BaPtAs (P-6m2): theory against experiment

Lattice constant a. Calculations give 4.332 Å with r²SCAN. In the lab it is 4.308 Å (single crystal, 100 K, single-crystal X-ray diffraction).

Lattice constant c. Calculations give 4.804 Å with r²SCAN. Experiment gives 4.761 Å (single crystal, 100 K, single-crystal X-ray diffraction).